Calculated properties

At the PET-OMat-S (machine-learned potential) level, Ta3Ti5Si8 [Pmm2, No. 25] shows a cell volume per atom of 15.3 Å³ per atom.

At the DFT (PBEsol) level, the (11-20) surface of GeSiCSn [P3m1] (7.4 Å film) shows an E_vac − E_VBM of 4.61 eV.

According to HSE03, a neutral O-site vacancy (V_O) (site 1 of 2) in ScAl3O6 [R3, No. 146] (periodic cell with 40 atoms) has a computed largest energy gap near the Fermi level of 3.622 eV and a computed highest occupied to lowest unoccupied eigenvalue gap of 3.622 eV.

According to r2SCAN meta-GGA, a neutral Be-site vacancy (V_Be) (site 3 of 3) in Cd3Be3S5Se [P3m1, No. 156] (periodic cell with 36 atoms) (remark: doubtful: the moment doesn't fit the electron count, so bands are partly filled on this k-mesh) has a net spin magnetisation per cell of 1.753 μB and a largest local spin magnetic moment μ_spin of 0.367 μB.

At the PBE+D3(BJ) level, Sb2Se3 [Pnma] shows a cell volume per atom of 26.4 Å³ per atom. As measured, Sb2Se3 (Pnma) has a volume of 27.09 Å³/atom (diffraction).

According to DFT (PBE), a (11-20)-oriented TaNb2HfC3 surface [R3m, No. 160] (7.9 Å thick film) has an E_vac − EF of 3.53 eV.

At the DFT (PBE) level, a (100)-oriented TiSi2-type TiGe2 surface (5.1 Å thick film) shows a surface formation energy of 0.91 J m-2.

At the PBE+D3(BJ) level, YTaBr7Cl [P1] shows a formation energy of -1.52 eV per atom.